MgCdHgTe3 in Imm2, (010) surface, 6.9 Å film by PBEsol -> calculated smallest direct gap 1.353 eV
CaCdBr4 in P2/m, no. 10 by r2SCAN+D3(BJ)-ATM -> calculated smallest direct gap 3.676 eV
Bi3SbSe3Te3 in Cm, no. 8 by r2SCAN+D3(BJ) -> calculated smallest direct gap 0.412 eV
monoclinic wolframite scandium niobate by HSE06 -> calculated smallest direct gap 5.170 eV [measured: band gap 4.8 eV (monoclinic wolframite-type, powder, UV-vis diffuse reflectance)]
Cs2TiCl3Br3(11-20) in R3m, no. 160, 11.1 Å slab by HSE06 -> calculated smallest direct gap 2.916 eV
SnSb2Te4 in R-3m, no. 166 by PBE (remark: doubtful: the gap is so narrow that the bands may be crossed or inverted) -> calculated smallest direct gap 0.068 eV
InGaSb2(11-20) in P3m1, no. 156, 8.9 Å slab by PBEsol -> calculated smallest direct gap 1.147 eV [measured: bulk Ga0.5In0.5Sb (alloy, F-43m): band gap 0.34 eV]
KCdSb(100) in P4/nmm, no. 129, 7.2 Å slab by PBEsol -> calculated smallest direct gap 0.262 eV